With r²SCAN+D3(BJ)-ATM, we obtain for a neutral missing Sr atom (VSr) in Sr3MgY3S8 (No. 166) (vs. pure elements, 30 atoms/cell) (remark: doubtful: it includes the strain energy of another functional's geometry) a defect formation energy of 2.61 eV.
Calculations on a neutral native Fe interstitial (Fe_i) in Y3Fe2Ge7 (No. 10) (vs. pure elements, 24 atoms/cell) with LDA (remark: doubtful: it includes the strain energy of another functional's geometry) yield a defect formation energy of 1.53 eV.
With MACE-MPA-0 (machine-learned potential), we obtain for Lu4Te3SO3 (No. 5) an E_f of -2.38 eV atom⁻¹.
Calculations on Sr5Ta4O15 (P-3m1) with MACE-MPA-0 (machine-learned potential) yield an E_f of -3.19 eV atom⁻¹.
With HSE, we obtain for the (11-20) surface of In4AlAs3Sb2 (R3m) (6.5 Å film) an electron affinity of 4.37 eV.
With LDA, we obtain for gamma-Ni a DOS near EF (about ±0.2 eV) of 1.722 states/eV per atom, a ⟨vF⟩ of 2.749 10⁵ m/s, a spin polarization near the Fermi level of -78.80 % and a largest on-site spin moment of 0.606 Bohr magnetons. Measurements on Ni (Fm-3m) find an ordered moment of 0.6 μB (for Ni, reduced to saturation at 0 K).
Calculations on a Ge-on-Si substitution (GeSi) in WSi (No. 129) (1 of 16 replaced) with r²SCAN yield a cell length a of 3.174 Å, a c of 5.586 Å, a doped-site bond distance d_avg, averaged over the 14 nearest neighbours of 2.810 Å and a relative change in volume per atom of 0.533 %.
With WC, we obtain for IrPt8 (No. 139) a DOS near EF (about ±0.2 eV) of 1.805 states/eV per atom.
Calculations on B substituting for C in BaZnCO3F2 (P63/m) (16.7% B) with r²SCAN yield a net spin magnetization integrated over the cell of 1 Bohr magnetons and a largest on-site spin moment of 0.198 Bohr magnetons.
Calculations on a Ta-on-Zr substitution (TaZr) (next to 4 Mo and 9 Zr) in Zr5Mo (No. 123) (1 of 20 replaced) with GGA-PBEsol yield a substitution energy of -0.06 eV.
Calculations on Y3RhAl3Sn2 (No. 189) with r²SCAN yield a DOS near EF (about ±0.2 eV) of 0.271 states/eV per atom.
With MACE-MPA-0 (machine-learned potential), we obtain for a neutral missing O atom (VO) in ZrSn2O6 (No. 162) (vs. pure elements, 27 atoms/cell) a defect formation energy of 4.53 eV.